DFT results

We ran DFT (r2SCAN) on a neutral O vacancy (VO) in Sc4In2O9 (P-3c1) and found that its vacancy-induced Δμ_tot is 0.00 μB.
We ran r2SCAN+rVV10 on Hg7Cd8IrSe8S8 (P1) and found that its E_form is -0.42 eV per atom.
When Fe2P2O7 (iron(II) diphosphate) (P2_1/c) is calculated with r2SCAN+U, the volume per atom is 11.1 A^3/atom. Measurements on it find a volume of 10.37 Å³/atom (296 K, diffraction).
When Ca2Pt2Ag (Immm) is calculated with DFT (r2SCAN), the E_form is -0.82 eV per atom.
We ran DFT (r2SCAN) on CaNi2SiP(111) surface (P4/nmm) (spin-restricted) and found that its workfunction is 4.06 eV.
When CaLaAuSi3 (Fmmm) is calculated with DFT (r2SCAN), the total magnetic moment per atom is 0.00 Bohr magnetons per atom.
When the (10-11) surface plane of IrO3 (iridium(VI) oxide) (R-3c) is calculated with DFT (r2SCAN), the workfunction is 6.79 eV.
When CuNi7Ta16O48(001) surface (P-1) is calculated with r2SCAN+U, the surface energy per unit area is 1.29 J m-2.